Simulation summary

According to DFT (r2SCAN), the point defect Asᵢ[0] in GaAlPAs (P3m1, No. 156) (36-atom simulation cell) has a max. displacement of host atoms of 1.124 Å.
At the PET-OMat-S (machine-learned potential) level, monoclinic Ga₂S₃ shows an average volume per atom of 22.9 Å³/atom. Experimentally, Ga2S3 (Cc) has a volume of 21.34 Å³/atom (294 K, diffraction).
According to DFT-PBE, Ga₂Al₂N₃P (P3m1, No. 156) has a D(E) averaged from about 0.4 eV below to about 0.4 eV above EF of 0.059 states/eV per atom.
At the PBE+D3(BJ) level, a two-dimensional structure of GeCr₂SiTe₆ (R3, No. 146) (number of layers: 2) shows a CBM depth below vacuum of 4.56 eV.
According to hybrid DFT (HSE06), the (0001) surface of WSn₂ (P6₂22, No. 180) (film thickness 7.5 Å) has a work function φ of 4.21 eV.
According to DFT-PBEsol, the point defect Au_Cd in ZnCdGe₂P₄ (I4̄, No. 82) (sublattice concentration 1/4) has a unit cell dimension a of 5.525 Å, a unit-cell edge length c of 10.88 Å and a lattice volume change on a per-atom basis of -0.941 %.
At the r2SCAN+D3(BJ) level, a sheet of Bi6TeS5Se3 (remark: doubtful: it includes the strain energy of another functional's geometry) shows an E_f of -0.40 eV atom⁻¹.
According to PBE+D3(BJ), the point defect Wᵢ[0] in WMoS₄ (P6̄m2, No. 187) (24-atom simulation cell) has a max. displacement of host atoms of 3.016 Å.
According to r2SCAN+D3(BJ), a two-dimensional structure of 2H-WSSe (P6₃mc, No. 186) (number of layers: 3) (remark: doubtful) has an ionization energy of 5.83 eV.
At the PET-MAD-S 1.6+D3(BJ) (machine-learned potential) level, SnPtS₂Se₂ (Pm, No. 6) shows an E_f of -0.50 eV atom⁻¹.
At the DFT (r2SCAN) level, the (001) surface of Au2AgSn (Cmcm) (9.8 Å film) shows a calculated energy gap of 0.00 eV.
At the HSE06+D3(BJ) level, the (100) surface of MgPbO2 (P4/nmm) (9.6 Å film) shows a CBM depth below vacuum of 3.34 eV.
According to PBE+D3(BJ), a substitutional vanadium impurity at the Nb site in HfNbS₄ (P3̄m1, No. 164) (sublattice concentration 1/4) has a unit cell dimension a of 3.472 Å, a unit-cell edge length c of 11.41 Å, a mean dopant-site bond length (CN = 6) of 2.438 Å and a lattice volume change on a per-atom basis of -0.467 %.
At the PBE0 level, a neutral O interstitial in wurtzite AlN (P63mc) (36-atom cell) shows a calculated maximum gap around the Fermi energy of 6.268 eV and a calculated electronic gap between occupied and empty levels of 6.268 eV. When undoped AlN (P63mc) is measured, the band gap is 6.1 eV (direct).
According to DFT (LDA), a two-dimensional structure of TaWTeS₃ (remark: doubtful: it includes the strain energy of another functional's geometry) has a mixing enthalpy ΔH_mix with respect to TaWS₄ and TaWTe₄ in the same 2D structure of -0.468 meV atom⁻¹.
According to DFT-PBEsol, the point defect Teᵢ[0] in PtTe (R3̄m, No. 166) (28-atom cell, Te-rich growth conditions) has a defect formation enthalpy ΔHf of 1.26 eV.
At the PW91 level, Ge₃Si₂C (Imm2, No. 44) shows a D(E) averaged from about 0.2 eV below to about 0.2 eV above EF of 0.050 states/eV per atom.
At the SevenNet-l3i5 (machine-learned potential) level, CdZn₃S₃O (Amm2, No. 38) shows an E_f of -0.76 eV atom⁻¹.
According to r2SCAN+rVV10, the point defect Mo_Ta in β-TaNO (P2₁/c, No. 14) (sublattice concentration 1/8) (remark: doubtful: it includes the strain energy of another functional's geometry) has a ΔE_sub of 3.44 eV.
At the DFT-PBEsol level, the point defect Ru_Al[0] in RuCuAl₄ (P4/mmm, No. 123) (pure-element reservoirs, 24-atom supercell) shows a defect formation enthalpy ΔHf of 0.82 eV.
At the HSE06@PBE level, the (110) surface of CdZnTe₂ (I4̄2d, No. 122) (film thickness 6.7 Å) shows an ionization energy of 5.68 eV.
At the PET-MAD-S 1.6 (machine-learned potential) level, WMoC (P3m1, No. 156) (remark: without LO-TO splitting) shows an ω_max(Γ) of 612 cm^-1.
According to PBE+D3(BJ), ZnCdHg₂I₈ (I4̄2m, No. 121) has an E_f of -0.70 eV atom⁻¹.
According to DFT (LDA), the (010) surface of In2AlP2Sb (Imm2) (8.6 Å film) has an ionization energy of 4.79 eV.